DFT results

compound	symmetry	case	observed	method	result
LiAgPdI6	P312	start: r²SCAN	-	G₀W₀@r2SCAN	lowest direct Eg^QP (G0W0 from r2SCAN) 0.97 eV
tetragonal LaVO4	I41/amd	-	-	G₀W₀@r2SCAN	lowest direct Eg^QP (G0W0 from r2SCAN) 5.22 eV; Eg,dir − Eg (G0W0 on r2SCAN) 0.05 eV
cubic Cs2KYCl6	Fm-3m	-	-	G₀W₀@r2SCAN	lowest direct Eg^QP (G0W0 from r2SCAN) 8.38 eV; Eg,dir − Eg (G0W0 on r2SCAN) 0.00 eV
triclinic CsP3O8	P1	start: r²SCAN	-	G₀W₀@r2SCAN	lowest direct Eg^QP (G0W0 from r2SCAN) 9.00 eV; Eg,dir − Eg (G0W0 on r2SCAN) 0.04 eV
perovskite ThTaN3	-	start: r²SCAN	-	G₀W₀@r2SCAN	lowest direct Eg^QP (G0W0 from r2SCAN) 0.66 eV; Eg,dir − Eg (G0W0 on r2SCAN) 0.00 eV
rhombohedral La4GeTeS2Br2	R3m	start: r²SCAN	-	G₀W₀@r2SCAN	lowest direct Eg^QP (G0W0 from r2SCAN) 1.00 eV; Eg,dir − Eg (G0W0 on r2SCAN) 0.16 eV
hexagonal YH3	P6_3	-	YH3 (hexagonal, P-3c1): optical gap = 2.63 eV	G₀W₀@r2SCAN	lowest direct Eg^QP (G0W0 from r2SCAN) 1.31 eV; Eg,dir − Eg (G0W0 on r2SCAN) 0.00 eV
BeSO4	Cc	-	-	G₀W₀@r2SCAN	lowest direct Eg^QP (G0W0 from r2SCAN) 10.87 eV; Eg,dir − Eg (G0W0 on r2SCAN) 0.06 eV
monoclinic Sc2ZrCl4	P2_1/m	start: r²SCAN	-	G₀W₀@r2SCAN	lowest direct Eg^QP (G0W0 from r2SCAN) 0.92 eV; Eg,dir − Eg (G0W0 on r2SCAN) 0.08 eV
hexagonal K3P	P6_3/mmc	start: r²SCAN	-	G₀W₀@r2SCAN	lowest direct Eg^QP (G0W0 from r2SCAN) 1.17 eV; Eg,dir − Eg (G0W0 on r2SCAN) 0.06 eV
Lu2NbO5(OH)	P21	-	-	G₀W₀@r2SCAN	lowest direct Eg^QP (G0W0 from r2SCAN) 6.01 eV; Eg,dir − Eg (G0W0 on r2SCAN) 0.09 eV
SrHfO3	Im-3	start: r²SCAN	SrHfO3 (Pnma): band gap = 6.1 eV (film, spectroscopic ellipsometry)	G₀W₀@r2SCAN	lowest direct Eg^QP (G0W0 from r2SCAN) 6.36 eV; Eg,dir − Eg (G0W0 on r2SCAN) 0.23 eV
elpasolite Cs2KScCl6	Fm-3m	-	-	G₀W₀@r2SCAN	lowest direct Eg^QP (G0W0 from r2SCAN) 7.70 eV; Eg,dir − Eg (G0W0 on r2SCAN) 0.00 eV
NaLiSnTe2	P4/nmm	start: r²SCAN	-	G₀W₀@r2SCAN	lowest direct Eg^QP (G0W0 from r2SCAN) 1.15 eV; Eg,dir − Eg (G0W0 on r2SCAN) 0.00 eV
Cs2Se	Pbca	start: r²SCAN	-	G₀W₀@r2SCAN	lowest direct Eg^QP (G0W0 from r2SCAN) 3.55 eV; Eg,dir − Eg (G0W0 on r2SCAN) 0.08 eV
RbNaTa2O6	Fm-3m	start: r²SCAN	-	G₀W₀@r2SCAN	lowest direct Eg^QP (G0W0 from r2SCAN) 3.91 eV; Eg,dir − Eg (G0W0 on r2SCAN) 0.00 eV